First-principles data

Task: estimate the SOGGA11 result for Cu$_2$Ti (space group No. 63).
Answer: V/N 14.3 Å³ per atom

Q: What does HSE06 give for CuNi3 (space group Fmmm) (remark: doubtful)?
A: The V/N is 11.4 Å³ per atom.

Q: What does HSE06 give for C$_5$Hf$_3$NV$_3$ (space group No. 123) (remark: doubtful)?
A: The V/N is 10.8 Å³ per atom.

Q: What does HSE06 give for CuMgY$_2$ (space group No. 123)?
A: The V/N is 24.8 Å³ per atom.

Q: What does GFN1-xTB (tight binding) give for Co3Si (space group P63/mmc)?
A: The V/N is 10.5 Å³ per atom.

Task: estimate the MACE-MPA-0 (machine-learned potential) result for CrS (space group P63/mmc) (remark: not the ground state).
Answer: V/N 14.3 Å³ per atom
In the lab, it shows a volume of 14.81 Å³/atom (diffraction).

Q: What does MS0 give for BiBrCa$_2$ (space group No. 166)?
A: The V/N is 33.5 Å³ per atom.

Task: estimate the r²SCAN result for NiSb$_2$ (space group No. 225).
Answer: V/N 21.5 Å³ per atom
In the lab, NiSb2 (Pnnm) shows a volume of 19.00 Å³/atom (diffraction).

Task: estimate the HSE06 result for MgIr3 (space group Imm2) (-2.25% biaxial strain in the (001) plane).
Answer: V/N 13.8 Å³ per atom

Task: estimate the HSE06 result for ordered In$_{0.8}$Ga$_{0.2}$P$_{0.4}$Sb$_{0.6}$ (space group No. 160) ((0001) in-plane biaxial strain of -2%).
Answer: V/N 29.1 Å³ per atom

Q: What does MACE-MPA-0 (machine-learned potential) give for Ag$_2$Al$_2$La (space group No. 139)?
A: The V/N is 21.9 Å³ per atom.

Q: What does r²SCAN give for FrRb$_3$Se$_2$ (space group No. 115)?
A: The V/N is 46.1 Å³ per atom.